{"formula": "TiPd3", "sg": "I4/mmm", "lab value": "TiPd3 (Pm-3m): volume 13.94 Å³/atom (diffraction)", "xc": "AM05", "volume [Å³/atom]": 14.5}
{"formula": "K3LuBr6", "sg": "R3", "xc": "r²SCAN", "density [g/cm³]": 3.427, "mean distance to the nearest neighbour [Å]": 2.902, "lattice constant a [Å]": 7.985, "lattice constant c [Å]": 20.32, "mean distance from the K site to its 6 nearest neighbours [Å]": 3.310}
{"formula": "NbIrNiZn", "sg": "I-4m2", "xc": "r²SCAN", "remark": "doubtful", "resistivity from phonons at 300 K (in the basal plane) [μΩ cm]": 33.86, "resistivity from phonons at 300 K (along c) [μΩ cm]": 65.22, "electron-phonon coupling constant λ": 0.128, "electrons' mean free path at 300 K [nm]": 30.55}
{"formula": "K3F2Br", "sg": "Immm", "case": "uniaxial strain ∥ [100]: +3%", "xc": "SG4", "lowest optical phonon at the zone centre (negative if imaginary) [cm⁻¹]": 43.57, "mean electronic relative permittivity": 2.201, "long-wavelength refractive index (mean over directions)": 1.484}
{"formula": "NaLiZrSe3", "sg": "C2/m", "case": "-0.8% biaxial strain parallel to (001)", "xc": "PET-MAD-S 1.6 (machine-learned potential)", "volume [Å³/atom]": 22.1}
{"formula": "YMgLa2", "sg": "Fm-3m", "xc": "optB88-vdW", "calculated band gap [eV]": 0.00}
{"formula": "SrTiP2O8", "sg": "C2/m", "xc": "HSE", "calculated smallest direct gap [eV]": 4.407}
{"formula": "HfSnS4", "sg": "P2/m", "xc": "HSE06+D3(BJ)", "volume [Å³/atom]": 21.7}
{"formula": "BaGaH5", "sg": "P21", "xc": "RPA@r2SCAN", "remark": "doubtful: it includes the strain energy of another functional's geometry", "formation energy [eV/atom]": -0.31}
{"formula": "InAl5P4As2", "sg": "P3m1", "xc": "DFT-LDA", "mean electron effective mass [m_e]": 0.33}
{"formula": "PdAu2Cu9", "sg": "P-3m1", "xc": "GGA-PBEsol", "remark": "without LO-TO splitting", "highest zone-center phonon frequency [cm-1]": 238}
{"formula": "VHfS4", "sg": "P-6m2", "xc": "r2SCAN+D3(BJ)", "formation energy [eV/atom]": -1.30}
{"formula": "Al5Y", "sg": "P4/mmm", "xc": "GGA-PBEsol", "volume [Å³/atom]": 18.8}
{"formula": "Sr3Ca5As4", "sg": "C2", "xc": "r²SCAN", "shortest distance from As to its first shell of neighbours [Å]": 2.936, "longest distance from As to its first shell of neighbours [Å]": 3.399}
{"formula": "MnP-type PtGe", "sg": "Pnma", "case": "-3% biaxial strain parallel to (001)", "xc": "r²SCAN", "density of states within about 0.2 eV of the Fermi level [states/eV per atom]": 0.282, "energy relative to the unstrained cell [meV/atom]": 23.14, "mean in-plane stress, positive in tension [GPa]": -7.443}
{"formula": "CsAgCl2", "sg": "R-3m", "lab value": "CsAgCl2 (Cmcm): volume 29.84 Å³/atom (diffraction)", "xc": "GGA-PBEsol", "volume [Å³/atom]": 47.1}